Simulation summary

When HfTi2PdNi3P4 in Pm (+1% biaxial strain in the (001) plane) is calculated with HSE, the volume is 14 Å³/atom.
We ran r²SCAN on Cd3Y3RhCuZn in P-62c, no. 190 and found that its volume is 21 Å³/atom.
When MgPbP2 in I-42d, no. 122 (+0.8% axial strain in the [001] direction) is calculated with PET-OMat-S (machine-learned potential), the volume is 27 Å³/atom.
We ran MACE-MPA-0+D3(BJ) (machine-learned potential) on HfSn3O8 in Cmmm, no. 65 ((100)-plane biaxial strain: -2.25%) and found that its volume is 12 Å³/atom.
When ordered CdS0.5Te0.5 in R3m, no. 160 (R3m-type order, 38% pairs of dissimilar atoms) is calculated with BEEF-vdW, the volume is 32 Å³/atom.
When ordered Ga0.5Al0.5S in P-6m2, no. 187 is calculated with SCAN+rVV10, the volume is 22 Å³/atom.
Experimentally, C3H2F6O4S2 (P21) at ambient pressure has a volume of 13.13 Å³/atom (294 K, diffraction). We ran r²SCAN+D3(BJ) on C3H2F6O4S2 in P21 (at 1 GPa) and found that its volume is 11 Å³/atom.
As measured, unstrained TaS2 (Fmm2) has a volume of 35.06 Å³/atom (diffraction). We ran rev-vdW-DF2 on 3R-tantalum(IV) sulfide ((0001)-plane biaxial strain: -0.5%) and found that its volume is 19 Å³/atom.
We ran r²SCAN on Ti5TaSb2 in P-4m2, no. 115 (-1% axial strain in the [001] direction) and found that its volume is 18 Å³/atom.
We ran SevenNet-l3i5 (machine-learned potential) on Mo2Ga2C in P6_3/mmc, no. 194 and found that its volume is 15 Å³/atom.
We ran r²SCAN on Ir7Al3 in C2/m, no. 12 and found that its volume is 14 Å³/atom.
When NbRu3O8 in C2/m, no. 12 (at 5 gigapascals) is calculated with r²SCAN, the volume is 11 Å³/atom.
When Ni8AuInSn2 in P3m1 (at 16 GPa) is calculated with SevenNet-l3i5 (machine-learned potential), the volume is 13 Å³/atom.
We ran rev-vdW-DF2 on Ge3Ga2Te6 in R-3m, no. 166 and found that its volume is 27 Å³/atom.
Experimentally, unstrained MgH2 (P42/mnm) has a volume of 10.27 Å³/atom (diffraction). We ran MACE-MPA-0 (machine-learned potential) on gamma-magnesium hydride in Pbcn, no. 60 (+0.8% axial strain in the [010] direction) and found that its volume is 10 Å³/atom.
When SrSbVO5 in P-1 (-2% biaxial strain in the (100) plane) is calculated with r²SCAN, the volume is 15 Å³/atom.
We ran GGA-PBEsol on Pb7SnS6Se2 in C2/m (-0.5% biaxial strain in the (100) plane) and found that its volume is 26 Å³/atom.
We ran SevenNet-l3i5 (machine-learned potential) on Hg2Ge2PAs3 in C2, no. 5 (C2-type order, 42% pairs of dissimilar atoms) and found that its volume is 26 Å³/atom.
We ran GGA-PBEsol on Ni3Cu3Ga2 in Pmmm, no. 47 and found that its volume is 11 Å³/atom.
When Pd2CuIn in P4/mmm, no. 123 is calculated with MACE-MPA-0 (machine-learned potential), the volume is 16 Å³/atom.
We ran PET-MAD-S 1.6 (machine-learned potential) on Hf4GaGeC2 in P-6m2 and found that its volume is 16 Å³/atom.
We ran GGA-PBEsol on Ti2VPtN in P4/mmm, no. 123 ((110)-plane biaxial strain: -1.5%) and found that its volume is 13 Å³/atom.
When Ti3Ta2NbGe4 in Amm2, no. 38 ((001)-plane biaxial strain: -2%) is calculated with GGA-PBEsol, the volume is 15 Å³/atom.
When Hg4PbTe5 in R-3m is calculated with r²SCAN, the volume is 29 Å³/atom.
As measured, CaB2F8 (Pbca) has a volume of 12.56 Å³/atom (diffraction). We ran DFT-LDA on CaB2F8 in P-3m1, no. 164 and found that its volume is 11 Å³/atom.
Experiment gives ScBiO3 (C2) a volume of 13.73 Å³/atom (diffraction). When ScBiO3 in Cc is calculated with MACE-MPA-0+D3(BJ) (machine-learned potential), the volume is 14 Å³/atom.
We ran rVV10 on Fe7Ni2 in P-3m1, no. 164 ((0001)-plane biaxial strain: +2.4%) and found that its volume is 12 Å³/atom.
When Cd5OTe4 in I-4m2 (at 0.5 GPa) is calculated with r²SCAN, the volume is 30 Å³/atom.
When LiLuO2 in I4_1/amd, no. 141 ((110)-plane biaxial strain: -0.75%) is calculated with GGA-PBEsol, the volume is 12 Å³/atom.
We ran GGA-PBEsol on elpasolite Cs2NaSmCl6 (at 8 gigapascals) and found that its volume is 25 Å³/atom.
In experiments on HfSi (Pnma), the volume is 16.97 Å³/atom (diffraction). When HfSi in F-43m is calculated with r²SCAN, the volume is 28 Å³/atom.
We ran r²SCAN on Cd2GeS4 in I-42m, no. 121 and found that its volume is 25 Å³/atom.